Computed values

## Cu$_{5}$Ni (P4/mmm), ε_[100] = +1%, uniaxial
MEAM (force field) results
average volume per atom: 12 Å³/atom

## WC-type MoN (P-6m2)
DFT-PBE results
average volume per atom: 10 Å³/atom
lab value: MoN (P63mc): volume 10.01 Å³/atom (diffraction)

## Sn$_{2}$SiGe$_{3}$ (Cm)
PET-OMat-S (machine-learned potential) results
average volume per atom: 27 Å³/atom

## AuCu6 (R-3m), -1.5% uniaxial strain along [0001]
EAM (force field) results
average volume per atom: 13 Å³/atom